[GGA-PBEsol] monoclinic TiNiPt₃ (Cm, No. 8): polycrystalline longitudinal sound velocity = 4.730 km s⁻¹, transverse acoustic velocity vT in polycrystalline form = 2.309 km s⁻¹, Debye temperature (elastic) = 319.6 K
[PET-MAD-S 1.6 (machine-learned potential)] tetragonal KNaZn₂Bi₂ (P4mm, No. 99): Voigt–Reuss–Hill shear modulus = 10.13 GPa, aggregate Young's modulus Y (VRH) = 25.29 GPa, c11 = 52.90 GPa, c12 = 9.05 GPa, c13 = 12.58 GPa, c33 = 12.77 GPa
[HSE] BaPd2Pt2Ag (Imm2): enthalpy of formation = -0.41 eV atom⁻¹
[HSE] cubic Cs₂NaCdF₆ (Fm-3m, No. 225), +3.6% biaxial strain in the (001) plane, other dimensions held: calculated Eg = 0.00 eV
[GGA-PBEsol] cubic Ba₂ZnSeO₆ (Fm-3m, No. 225), +1.2% biaxial strain in the (001) plane: calculated Eg = 0.00 eV
[GGA-PBEsol] tetragonal WCuNi₂ (I-4m2, No. 119): resistivity ρ at 300 K = 41.2 uOhm cm
[r²SCAN0] B1 BeO: calculated Eg = 11.75 eV; vs experiment: BeO (wurtzite, P63mc): band gap 10.6 eV
[HISS+SOC] monoclinic Ba₂MgIn₃ (Cm, No. 8): calculated Eg = 0.00 eV
[r²SCAN+D3(BJ)] tetragonal Na₂BaSrSb₂ (P-4m2, No. 115): enthalpy of formation = -0.98 eV atom⁻¹
[QSGW] tetragonal KRbCa₂AsSb (P4mm, No. 99): calculated Eg = 2.65 eV
[OFR2] rocksalt CaO (Fm-3m, No. 225): calculated Eg = 3.76 eV; vs experiment: band gap 7.0 eV
[GGA-PBEsol] tetragonal Al₄P₂AsSb (P-42m, No. 111): transverse acoustic velocity vT in polycrystalline form = 3.425 km s⁻¹, Debye temperature (elastic) = 398.7 K
[GGA-PBEsol] orthorhombic TiCoZn (Cmcm, No. 63): Debye temperature (elastic) = 447.7 K
[rVV10] orthorhombic SrMg₂AuAg (Fmm2, No. 42): calculated Eg = 0.00 eV
[r²SCAN] rhombohedral CuScTe₂ (R3m, No. 160): conduction-band effective mass = 1.84 m_e
[r²SCAN0] orthorhombic Hg₃S₂Se (Cmc2₁, No. 36): calculated Eg = 0.98 eV